First-principles data

Cr-Fe-Ga-Bi compound Cr3Fe3GaBi (space group Pm), -1.5% uniaxial strain along [100]; PET-OMat-S (machine-learned potential); average volume per atom: 14.0 A^3/atom
hafnium molybdenum nitride (HfMoN2) (space group P-3m1); r2SCAN; average volume per atom: 10.8 A^3/atom
lead cadmium selenide (Pb2CdSe3) (space group P-3m1); MACE-MPA-0 (machine-learned potential); average volume per atom: 27.8 A^3/atom
InVP2Br2 (space group P-6m2), -2% uniaxial strain along [1-100]; PBE+D3(BJ); average volume per atom: 22.6 A^3/atom
TiNb2TaC4 (space group P2/m); PET-MAD-S 1.6 (machine-learned potential); average volume per atom: 11.0 A^3/atom
ordered MgS0.8Se0.2 (space group R3m); PBEsol; average volume per atom: 23.2 A^3/atom
bcc iron (space group Im-3m); r2SCAN; average volume per atom: 11.9 A^3/atom [expt.: volume 11.78 Å³/atom (298 K, diffraction)]
Fe6CoPt (space group P4/mmm), -1% uniaxial strain along [110]; MACE-MPA-0 (machine-learned potential); average volume per atom: 12.4 A^3/atom